marcasite CrSb$_{2}$ / DFT (LDA) / volume: 21.1 Å³/atom [experiment: volume = 22.59 Å³/atom (diffraction)]
Sn$_{3}$CuO$_{4}$ [Fmm2, no. 42] / PBE+D3(BJ) / volume: 17.0 Å³/atom